Ni3Sn [I4/mmm] | r2SCAN meta-GGA | elastic Debye temperature θD: 382.4 K
rock-salt InN | DFT-LDA | bulk elastic modulus: 189 GPa [expt.: bulk modulus = 170 GPa]
palmierite-type Sr₃V₂O₈, biaxial ε∥ = +3%, (0001) plane | DFT-LDA (remark: doubtful) | harmonic mean of the directional hole effective masses: 2.190 m_0
AuCu7 [Fm-3m] | MACE-MPA-0 (machine-learned potential) | aggregate compressional wave velocity VP: 4.351 km s⁻¹ | polycrystalline transverse sound velocity: 2.138 km s⁻¹ | elastic Debye temperature θD: 304.9 K
Ni₄Cu₅Sn₃ [P3m1, No. 156], keeping the Ni₄Cu₅Al₃ lattice | HSE03 | N(E) within ~0.4 eV of EF: 0.291 states/eV per atom
Ba₂AlAgO₄ [P4/mmm, No. 123] | r2SCAN meta-GGA (remark: doubtful) | harmonic mean of the directional hole effective masses: 1.466 m_0
Zr₂IrCo [P4/mmm, No. 123] | PET-OMat-S (machine-learned potential) | E_f: -0.58 eV per atom
IrAg₇ [Fm3̄m, No. 225], at 12 GPa | DFT (PBEsol) | V/N: 15.1 Å³ per atom